Calculated properties

hybrid DFT (HSE06) run on monoclinic HfO2 (P21/c) finished: calculated band gap = 5.72 eV; vs experiment: band gap 5.9 eV